{"compound": "cubic RuTe2", "method": "r2SCAN+rVV10", "cell volume per atom [Å^3/atom]": 22, "observed": "volume 21.75 Å³/atom (diffraction)"}
{"compound": "Ag4PbMg2SnS8", "space_group": "P-4", "method": "r2SCAN+rVV10", "bulk modulus B [GPa]": 58}
{"compound": "Sb3AsTe2", "space_group": "P-3m1", "method": "r2SCAN+D4", "weighted surface energy γ̄ (Wulff shape) [J m-2]": 0.30, "surface area fraction of the dominant form on the equilibrium crystal shape [%]": 46, "flatness of the minimum-surface-energy crystal shape": 2.22, "particle elongation (Gibbs–Wulff construction)": 1, "sphericity (Wulff construction)": 0.83, "E_form (5 nm NP) [eV per atom]": 0.037}
{"compound": "YTiGe", "space_group": "P4/nmm", "method": "DFT-r2SCAN", "maximum magnetic moment on an individual atom [μ_B]": 0.74, "saturation magnetisation μ_0M_s [T]": 0.09, "magnitude of the spin polarisation P at the Fermi energy [%]": 35, "ferromagnetic stabilization energy relative to the lowest competing magnetic order [meV per magnetic atom]": 37}
{"compound": "Se6S", "space_group": "C2", "method": "G0W0 with spin-orbit coupling", "calculated band-gap energy [eV]": 2.2}
{"compound": "MgCoPt2", "space_group": "P4/mmm", "method": "DFT-r2SCAN", "shear modulus [GPa]": 75, "Young's modulus [GPa]": 197}
{"compound": "LiTb6Mg22", "space_group": "Fm-3m", "method": "DFT-r2SCAN", "mass per unit volume [g/cc]": 3.49, "total density of states (TDOS) at EF [per eV per atom]": 0.574}
{"compound": "RbLi2Bi3Se3S3", "space_group": "C2/m", "method": "r2SCAN+rVV10", "mass per unit volume [g/cc]": 5.37, "E_compound − E_competing phases [meV per atom]": 28, "cohesion energy [eV per atom]": 3.26}
{"compound": "Cd3Be12PoTe14", "space_group": "Imm2", "method": "DFT-r2SCAN", "bulk modulus B [GPa]": 54}
{"compound": "Cu2ReCl6", "space_group": "P-1", "method": "r2SCAN+rVV10", "maximum magnetic moment on an individual atom [μ_B]": 1.66, "saturation magnetisation μ_0M_s [T]": 0.00, "ferromagnetic stabilization energy relative to the lowest competing magnetic order [meV per magnetic atom]": -33.2}
{"compound": "KInTe2", "space_group": "I4/mcm", "method": "r2SCAN+rVV10", "bulk modulus B [GPa]": 22}
{"compound": "NaYS2", "space_group": "R-3m", "method": "r2SCAN+rVV10, without spin-orbit coupling, at 300 K", "m*_DOS,e [m₀]": 1.40, "valence-band DOS effective mass [m₀]": 2.29}
{"compound": "CS2", "space_group": "Cmce", "method": "DFT-HSE06", "calculated minimum direct band gap [eV]": 3.87}
{"compound": "SrPb2S3", "space_group": "C2/m", "method": "r2SCAN+rVV10", "shear modulus [GPa]": 32, "Young's modulus [GPa]": 81}
{"compound": "Zn2SnSiN4", "space_group": "Pna21", "system": "Al-on-Si substitution", "method": "the study of a defect (r2SCAN+rVV10, against HSE06's band edges, with one trapped carrier's self-interaction removed)", "defect formation energy E_f (EF at midgap, most favorable chemical potentials) [eV]": 0.88}
{"compound": "Ho14Si4As13", "space_group": "P-3m1", "system": "element: Si", "method": "DFT-r2SCAN", "γ (most stable face and termination) [J m-2]": 0.68, "electron work function for the energetically most favorable surface orientation and termination [eV]": 4.84, "proportion of silicon on the lowest-energy crystal face as viewed from above [%]": 85}
{"compound": "Pr2Y3Pt2Bi", "space_group": "I-42m", "method": "DFT-PBEsol", "cell volume per atom [Å^3/atom]": 27}
{"compound": "Ag6Al5Si6BO24", "space_group": "P2", "method": "DFT-HSE06", "cell volume per atom [Å^3/atom]": 17}
{"compound": "(C3AsN3F8)3(C3AsN3IF7)", "space_group": "P1", "method": "rev-vdW-DF2", "mass per unit volume [g/cc]": 2.60, "E_compound − E_competing phases [meV per atom]": 151}
{"compound": "Al2SeS", "space_group": "R3m", "method": "G0W0 with spin-orbit coupling", "calculated band-gap energy [eV]": 2.9}
{"compound": "3R-TaSe2", "method": "r2SCAN+D4", "cell volume per atom [Å^3/atom]": 23, "observed": "TaSe2 (P63/mmc): volume 21.67 Å³/atom (diffraction)"}
{"compound": "RbAlP2", "space_group": "P212121", "system": "(001) surface", "method": "DFT-r2SCAN", "E_surf [J m-2]": 0.2}
{"compound": "KAlO2", "space_group": "Pna21", "method": "DFT-r2SCAN", "self-trapped hole (STH) binding energy [eV]": 0.64, "ε_STH − ε_VBM [eV]": 1.85}
{"compound": "MoC", "space_group": "Immm", "method": "DFT-r2SCAN", "heat of formation [eV per atom]": -0.1, "observed": "MoC (phase not stated): formation enthalpy -28.5 kJ/mol, or -0.148 eV/atom (298.15 K)"}